MnBi (space group No. 194), -1.5% biaxial strain in the (11-20) plane | LDA | (112̄0) out-of-plane strain: 1.254 %
rock salt MgO, -2.4% biaxial strain in the (111) plane | GW (G0W0 from PBE) | computed E_gap: 7.3 eV [observed: unstrained MgO (Fm-3m): band gap = 7.8 eV]
CdHgZnSe₃ (space group No. 44) | HSE06@PBE | computed minimum vertical band gap: 0.972 eV
PtTe (space group Fm-3m) | PBE (remark: doubtful: it includes the strain energy of another functional's geometry) | total energy with respect to the R3̄m structure: 159.3 meV atom⁻¹
InSe, sheet | HSE06@PBE | computed minimum vertical band gap: 2.471 eV
CdMnCl4, sheet, +1% uniaxial strain in its plane, at right angles to a shortest lattice vector | PBE (remark: doubtful) | effective mass of electrons: 1.06 m₀
AgZn3 (space group P-6m2) | PBE | volume per atom: 16 Å³/atom
CuCNSe (space group No. 160) | PBEsol | volume per atom: 19 Å³/atom